Calculated properties

Calculations on Fe$_{3}$BiLa$_{2}$O$_{9}$ [P3c1] with r2SCAN+U yield an atomic volume of 12.2 A^3/atom. With r2SCAN+U, we obtain for Fe$_{3}$Ge$_{2}$O$_{8}$ [Pnnm] an atomic volume of 11.7 A^3/atom. In experiments on Fe3Ge2O8 (P21/c), the volume is 11.06 Å³/atom (diffraction). Calculations on SnY$_{3}$N [Pm$\bar{3}$m] with DFT (r2SCAN) yield an atomic volume of 22.0 A^3/atom. With DFT (r2SCAN), we obtain for BaGa2H [P3m1] an atomic volume of 21.6 A^3/atom. With DFT (r2SCAN), we obtain for La$_{5}$Ca [C2/m] an atomic volume of 37.8 A^3/atom. Calculations on Se$_{9}$Te$_{3}$ [R3] with r2SCAN+rVV10 yield an atomic volume of 29.1 A^3/atom. With DFT (r2SCAN), we obtain for Laves phase Bi$_{2}$K an atomic volume of 36.0 A^3/atom. Calculations on Ba2InUS6 [Pmn21] with DFT (r2SCAN) yield an atomic volume of 25.9 A^3/atom. With DFT (r2SCAN), we obtain for Al$_{2}$Mn [I4/mmm] an atomic volume of 14.1 A^3/atom. Calculations on Au$_{2}$Pd$_{5}$O$_{8}$ [Fdd2] with DFT (r2SCAN) yield an atomic volume of 13.2 A^3/atom. With DFT (r2SCAN), we obtain for Al$_{9}$Ga$_{2}$CoSc$_{3}$ [P4/mmm] an atomic volume of 16.4 A^3/atom. Calculations on Zr$_{5}$C$_{3}$As$_{2}$ [R$\bar{3}$m] with DFT (r2SCAN) yield an atomic volume of 15.8 A^3/atom.